DFT results

Se8S [C2] / HSE06 hybrid DFT / calculated VBM–CBM gap: 1.5 eV
ordered HgAs0.5P1.5 [P21] / r2SCAN+rVV10 / calculated VBM–CBM gap: 1.2 eV
RbWSbO6 [Ima2] / G0W0 with spin-orbit coupling / calculated VBM–CBM gap: 4.9 eV
BaTi6O13 [P-1] / r2SCAN meta-GGA / calculated VBM–CBM gap: 3.1 eV
Li2CaH4 [Pnma] / DD-RSH-CAM / calculated VBM–CBM gap: 5.6 eV
HF [Cmc21] / HSE06 hybrid DFT / calculated VBM–CBM gap: 10.5 eV
Li3AgPb2Te4 [P-3m1] / r2SCAN+rVV10 / calculated VBM–CBM gap: 1.4 eV
ErHgSn [P63mc] / r2SCAN meta-GGA (remark: 4f levels left out) / calculated VBM–CBM gap: 0.0 eV
ordered Hg0.5Cd1.5AsBr [P2/m] / TASK / calculated VBM–CBM gap: 1.9 eV
RbErMgBr6 [P312] / DD-r2SCANH (remark: 4f levels left out) / calculated VBM–CBM gap: 7.5 eV
MgCdZnAs2 [P21/m] / r2SCAN+rVV10 / calculated VBM–CBM gap: 0.5 eV
3C-SiC [F-43m] / an optimally tuned hybrid / calculated VBM–CBM gap: 2.5 eV [measured: band gap = 2.3 eV (3C, indirect)]
Pb4Sn2SbAsO13 [C2] / HSE06 hybrid DFT / calculated VBM–CBM gap: 2.2 eV
InBr3 [R-3m] / HSE06 hybrid DFT / calculated VBM–CBM gap: 4.0 eV
Ruddlesden-Popper Ba2SnO4 / HSE06 hybrid DFT / calculated VBM–CBM gap: 4.5 eV
KCu3S2 [R-3m] / HSE06 hybrid DFT / calculated VBM–CBM gap: 2.1 eV [measured: KCu3S2 (C2/m): band gap = 1.46 eV (powder, UV-vis absorption)]
ordered W0.5Mo0.5O2 [P21] / HSE06 hybrid DFT / calculated VBM–CBM gap: 0.0 eV
Tl4SrTe3 [I4/mcm] / r2SCAN meta-GGA / calculated VBM–CBM gap: 0.7 eV
Pt7I8Br6 [Pnnm] / HSE06 hybrid DFT / calculated VBM–CBM gap: 2.2 eV
Cs4OCl2 [Cmmm] / DD-r2SCANH with spin-orbit coupling / calculated VBM–CBM gap: 4.1 eV
CaMgMn2O4 [Pmn21] / HSE06 hybrid DFT / calculated VBM–CBM gap: 2.7 eV
BaSr3Be4Si4 [P-3m1] / HSE06 hybrid DFT / calculated VBM–CBM gap: 0.0 eV
BHSe [Pnnm] / HSE06+D3 / calculated VBM–CBM gap: 4.1 eV
CsNbTe2 [P63/mmc] / HSE06 hybrid DFT / calculated VBM–CBM gap: 0.7 eV